Simulation summary

Q: What does r2SCAN give for Ba1 Se1 Sr3 Te3 [Amm2] (+1% (010) biaxial strain)?
A: The hole mass (harmonic mean over directions) is 0.447 m_e, the energy relative to the unstrained cell is 1.987 meV/atom and the mean in-plane stress, positive in tension is 0.864 GPa.

Q: What does MACE-MPA-0 (machine-learned potential) give for AlB4P4Sb [Imm2]?
A: The shear modulus (Hill average) is 53.54 GPa, the Young's modulus (Hill average) is 139.6 GPa, the Poisson's ratio (Hill average) is 0.303, the Vickers hardness (empirical estimate) is 8.085 GPa, the longitudinal speed of sound in a polycrystal is 7.232 km/s and the transverse speed of sound in a polycrystal is 3.842 km/s.

Task: estimate the GW (G0W0@HSE06) result for MgCdS₂ (magnesium cadmium sulfide) [P3m1].
Answer: calculated smallest direct gap 3.744 eV

Measurements on C2H6N10O2 (P-1) find a volume of 8.73 Å³/atom (153 K, diffraction).
Task: estimate the rVV10 result for C₂H₆N₁₀O₂ [P1̄].
Answer: volume 8.8 Å³ per atom

Q: What does PET-OMAD-S (machine-learned potential) give for intermetallic Mg₂RuGa [P6₃/mmc]?
A: The shear modulus (Hill average) is 38.23 GPa, the Young's modulus (Hill average) is 100.3 GPa, the elastic constant C11 is 162.4 GPa, the elastic constant C12 is 95.94 GPa, the elastic constant C13 is 53.78 GPa and the elastic constant C33 is 107.4 GPa.

Q: What does BEEF-vdW give for Ti2VMoSe8 [Pmm2] (remark: doubtful: it includes the strain energy of another functional's geometry)?
A: The formation energy is -0.78 eV per atom.

Q: What does PBEsol give for Pb6Mg2TeSSe6 [I4mm]?
A: The formation energy is -0.62 eV per atom.

Task: estimate the PBEsol result for VMo5Sn2 [P-4m2].
Answer: formation energy -0.04 eV per atom

Q: What does EAM (force field) give for intermetallic Pd₂Pt₃Ni₂ [I4mm]?
A: The bulk modulus is 215 GPa.

Task: estimate the r2SCAN+rVV10 result for Ge3Cl4Br2 [P-3m1].
Answer: volume 26.5 Å³ per atom

Q: What does BLYP give for intermetallic CeSn [Pm3̄m] (remark: doubtful: it includes the strain energy of another functional's geometry)?
A: The energy relative to the I41/amd structure is 20.23 meV/atom.

Task: estimate the mBEEF result for GaAlSb₂ (gallium aluminum antimonide) [P6₃mc].
Answer: density of states within about 0.2 eV of the Fermi level 0.245 states/eV per atom